WC run on barium metatantalate [Pbam], Cl on the O site (ClO) (site 2 of 3), 8.33% Cl-doped finished: calculated largest spacing between adjacent energy levels near the Fermi level = 2.434 eV, calculated energy separation between the highest filled and lowest empty states = 0.000 eV [observed: undoped BaTa2O6 (orthorhombic): band gap 4.1 eV]
LDA run on orthorhombic magnesium germanium nitride, C on the N site (CN) (site 2 of 2), 6.25% C-doped finished: calculated largest spacing between adjacent energy levels near the Fermi level = 2.206 eV, calculated energy separation between the highest filled and lowest empty states = 0.400 eV [observed: MgGeN2 (Pna21): band gap 4.28 eV (film, optical transmittance)]
GFN1-xTB (tight binding) run on W2S3Se [P-6m2] finished: calculated largest spacing between adjacent energy levels near the Fermi level = 1.414 eV, calculated energy separation between the highest filled and lowest empty states = 1.414 eV
HSE06@PBE run on monoclinic cesium hydrogen sulfate finished: calculated largest spacing between adjacent energy levels near the Fermi level = 7.562 eV, calculated energy separation between the highest filled and lowest empty states = 7.562 eV
LDA run on arsenic trisulfide [C2/m], Sn on the As site (SnAs) (3-fold site), 12.5% Sn-doped finished: calculated largest spacing between adjacent energy levels near the Fermi level = 0.504 eV, calculated energy separation between the highest filled and lowest empty states = 0.000 eV [observed: undoped As2S3 (amorphous): optical gap 2.26 eV (298 K, photon energy where absorption coefficient is 100 cm-1)]
r2SCAN+rVV10 run on lead telluride [I4/mmm], neutral missing Pb atom (VPb), (001)-oriented, in-plane biaxial strain of +1%, supercell size 32 atoms (remark: doubtful: the moment doesn't fit the electron count, so bands are partly filled on this k-mesh) finished: calculated largest spacing between adjacent energy levels near the Fermi level = 0.946 eV, calculated energy separation between the highest filled and lowest empty states = 0.000 eV [observed: undoped PbTe (rock-salt, Fm-3m): band gap 0.3 eV]
PBE run on Al4PAs2Sb [Pmm2], S on the P site (SP), substituted fraction x = 1/4 finished: calculated largest spacing between adjacent energy levels near the Fermi level = 0.654 eV, calculated energy separation between the highest filled and lowest empty states = 0.000 eV
GFN1-xTB (tight binding) run on GeSi2 [C2/m] finished: calculated largest spacing between adjacent energy levels near the Fermi level = 0.400 eV, calculated energy separation between the highest filled and lowest empty states = 0.400 eV
HSEsol run on YInN2 [Imm2] finished: calculated largest spacing between adjacent energy levels near the Fermi level = 0.756 eV, calculated energy separation between the highest filled and lowest empty states = 0.756 eV
HSE06@PBE run on MgZn5O6 [P3m1], neutral O vacancy (site 4 of 6), 36-atom cell finished: calculated largest spacing between adjacent energy levels near the Fermi level = 2.308 eV, calculated energy separation between the highest filled and lowest empty states = 2.308 eV
HSE06@PBE run on ordered W0.25Mo0.75S2 [Pmm2], neutral S-on-Mo antisite defect (SMo) (site 3 of 3), 24 atoms/cell (remark: doubtful) finished: calculated largest spacing between adjacent energy levels near the Fermi level = 0.564 eV
PBEsol run on Zr3Si3N8 [R3], neutral Cu interstitial (Cu_i), 28 atoms/cell finished: calculated largest spacing between adjacent energy levels near the Fermi level = 2.233 eV, calculated energy separation between the highest filled and lowest empty states = 0.000 eV
HSE06 run on tantalum pentoxide [Cmmm] finished: calculated largest spacing between adjacent energy levels near the Fermi level = 3.594 eV, calculated energy separation between the highest filled and lowest empty states = 3.594 eV [observed: Ta2O5 (phase not stated): band gap 4.0 eV (approximate)]
HSEsol run on GeSi2N4 [Cc] finished: calculated largest spacing between adjacent energy levels near the Fermi level = 4.741 eV, calculated energy separation between the highest filled and lowest empty states = 4.741 eV
rSCAN run on open-framework silicon (Si24), substitutional P impurity (PSi) (site 1 of 3), substituted fraction x = 1/36 (remark: doubtful) finished: calculated largest spacing between adjacent energy levels near the Fermi level = 0.472 eV [observed: undoped Si (Cmcm): band gap 1.29 eV (powder, optical absorption edge)]
HSE06+D3(BJ) run on ordered Ge1.5Si1.5N4 [R3] finished: calculated largest spacing between adjacent energy levels near the Fermi level = 4.409 eV, calculated energy separation between the highest filled and lowest empty states = 4.409 eV